Simulation summary

Crystal	Symmetry	lab value	Theory	Remark	Calculated energy gap [eV]
orthorhombic MoZr2BCN	Cmcm, orthorhombic	-	r2SCAN	-	0.00
rhombohedral Ga4CdSb4Se	R3m, rhombohedral	-	HSE06	-	0.80
orthorhombic DyO4N	Aem2, orthorhombic	-	HSE06	4f levels left out	4.50
triclinic In11GdGe6Te36	P1, triclinic	-	HSE06	-	1.19
rhombohedral B17N15	R3m, rhombohedral	-	HSE06	-	2.47
InTe	Cmcm	InTe (tetragonal TlSe-type, I4/mcm): band gap = 0.4 eV (77 K, scanning tunnelling spectroscopy)	HSE06	-	0.00
rhombohedral GaAcO3	R-3c, rhombohedral	-	r2SCAN+U	-	3.85
orthorhombic Rb3Mg3CH3Br8	Ama2, orthorhombic	-	r2SCAN+rVV10	-	4.37
triclinic ReW2VZr2O16	P-1, triclinic	-	G0W0 with spin-orbit coupling	-	4.14
orthorhombic HfRaTe3	Pnma, orthorhombic	-	HSE06	-	0.53
tetragonal Ca2Cs3F7	I4/mmm, tetragonal	-	r2SCAN	-	7.19
Mg9Al2P8	Cc	-	HSE06	-	1.98